{"formula": "LaCo2NiIn6", "sg": "Pmmn", "xc": "PBE", "volume [Å3/atom]": 21}
{"formula": "InSb (indium monoantimonide)", "experiment": "volume = 33.98 Å³/atom (diffraction)", "xc": "SevenNet-0+D3(BJ) (machine-learned potential)", "volume [Å3/atom]": 35}